According to r²SCAN, SnAl₂Rh₂ (space group No. 164) has a theoretical energy gap of 0.00 eV.
At the DD-RSH-CAM level, Zn₃CdSe₄ (space group No. 160) (under biaxial strain of -1.2% in the (112̄0) plane) shows a theoretical energy gap of 2.16 eV. Measurements on Zn3CdSe4 (alloy, F-43m) find a band gap of 2.46 eV (film, 15 K, photoluminescence).
At the GW (G0W0 from PBEsol) level, TiSr₂O₄ (space group No. 55) (same cell size and shape as Sr₂HfO₄) shows a theoretical energy gap of 4.45 eV. Experimentally, unstrained TiSr2O4 (Ruddlesden-Popper n=1 layered perovskite, tetragonal, I4/mmm) has a band gap of 3.33 eV (powder, UV-Vis diffuse reflectance).
According to HSE06, GeBi₂Te₄ (space group No. 166) (-1% [0001] uniaxial strain) has a theoretical energy gap of 0.96 eV. Experiment gives unstrained GeBi2Te4 (R-3m) a band gap of 0.18 eV.
At the LAK level, scheelite ZrGeO₄ (under biaxial strain of +0.8% in the (100) plane) shows a theoretical energy gap of 4.78 eV.
According to HSE06, Zn₂Ba₂PSbF₂ (space group No. 99) has a theoretical energy gap of 0.59 eV.
According to PBE0, ZnCa₄Se₅ (space group No. 166) has a theoretical energy gap of 3.59 eV.
At the HSE06+D3(BJ) level, InTe (space group No. 12) (same cell size and shape as InSe) shows a theoretical energy gap of 0.85 eV. In the lab, unstrained InTe (I4/mcm) shows a band gap of 0.22 eV (polycrystal, optical absorption).
At the mBEEF level, CuSi₂P₃ (space group No. 44) shows a theoretical energy gap of 0.00 eV.
At the HSEsol level, Pd₅CuTi₂ (space group No. 139) (under biaxial strain of -3.6% in the (001) plane) shows a theoretical energy gap of 0.00 eV.
At the HSE06 level, EuMnSbF (space group Pmmn) shows a theoretical energy gap of 1.21 eV.
According to N12-SX, PbBaC₄N₄S₄ (space group No. 5) has a theoretical energy gap of 3.97 eV.